Calculated properties

With MGGAC, we obtain for C<sub>8</sub>H<sub>6</sub>Se<sub>2</sub> [No. 14] (under an applied pressure of 1 GPa) a theoretical energy band gap of 2.70 eV. Calculations on In<sub>3</sub>Fe<sub>2</sub> [No. 164] (biaxially strained by +1% in the (0001) plane) with HSE06 yield a theoretical energy band gap of 0.00 eV. With HSE06, we obtain for NiAs-type NbS ([11-20] axis strained uniaxially by -2.25%) a theoretical energy band gap of 0.00 eV. With PBEsol, we obtain for La2Pd4Al3Si [P-4m2] (+1.6% biaxial strain in the (100) plane) a theoretical energy band gap of 0.00 eV. With HSE06@PBE, we obtain for KH2PO3S [Cm] (+3% biaxial strain in the (001) plane, other dimensions held) a theoretical energy band gap of 5.75 eV. Calculations on Sn<sub>4</sub>PtPd<sub>2</sub> [No. 12] with PBEsol yield a theoretical energy band gap of 0.00 eV. Calculations on Ge<sub>7</sub>Si<sub>2</sub>C [No. 160] (under an applied pressure of 3 GPa) with PBEsol yield a theoretical energy band gap of 0.00 eV. With PBEsol, we obtain for TiAuAl [P63/mmc] (+1.5% biaxial strain in the (10-10) plane) a theoretical energy band gap of 0.00 eV. Calculations on La<sub>2</sub>BaO<sub>4</sub> [No. 63] ([100] axis strained uniaxially by +0.75%) with GW (G0W0@r2SCAN) yield a theoretical energy band gap of 3.91 eV. Calculations on IrCu4Ag [P3m1] (+2% uniaxial strain along [11-20]) with BEEF-vdW yield a theoretical energy band gap of 0.00 eV. Calculations on MnTe [No. 136] with PBEsol+DMFT (remark: not the ground state) yield a theoretical energy band gap of 2.44 eV. As measured, MnTe (NiAs type, P63/mmc) has a band gap of 1.27 eV. With RS-DDH, we obtain for MnBeS<sub>2</sub> [No. 122] a theoretical energy band gap of 3.83 eV. Calculations on Zn<sub>2</sub>CdBa [No. 160] with OFR2 yield a theoretical energy band gap of 0.00 eV. With r²SCAN, we obtain for S [No. 15] a theoretical energy band gap of 2.06 eV. When S (orthorhombic, Fddd) is measured, the band gap is 2.6 eV. With r2SCAN+D3(BJ), we obtain for ZnTe [No. 164] a theoretical energy band gap of 1.26 eV. Experiment gives ZnTe (cubic, F-43m) a band gap of 2.26 eV (300 K). With ωB97X, we obtain for RuO<sub>4</sub> [No. 15] (under an applied pressure of 1.5 GPa) a theoretical energy band gap of 8.59 eV. With HSE03, we obtain for Fe2MnPdNi4 [P4/mmm] a theoretical energy band gap of 0.00 eV. With GLLB-SC, we obtain for AlGa<sub>4</sub>In<sub>3</sub>P<sub>8</sub> [No. 6] a theoretical energy band gap of 1.91 eV. With GLLB-SC, we obtain for GaInS<sub>3</sub> [No. 36] (under uniaxial strain of +1% in the [001] direction, other dimensions fixed) a theoretical energy band gap of 3.12 eV. In the lab, unstrained GaInS3 (P61) shows a band gap of 2.73 eV (imaging spectroscopic ellipsometry). With HSE06, we obtain for MnNi3S4 [P-43m] a theoretical energy band gap of 0.00 eV. Calculations on HfMoN2 [P-6m2] with PBEsol yield a theoretical energy band gap of 0.00 eV. With r2SCAN50, we obtain for Al<sub>8</sub>GaInAs<sub>4</sub>P<sub>6</sub> [No. 6] (biaxially strained by +1.5% in the (001) plane) a theoretical energy band gap of 4.24 eV. With HSE06, we obtain for Cu<sub>3</sub>FeZr<sub>4</sub> [No. 123] a theoretical energy band gap of 0.00 eV. With PBEsol, we obtain for AlGaZn<sub>2</sub>La [No. 44] (under an applied pressure of 4 GPa) a theoretical energy band gap of 0.00 eV.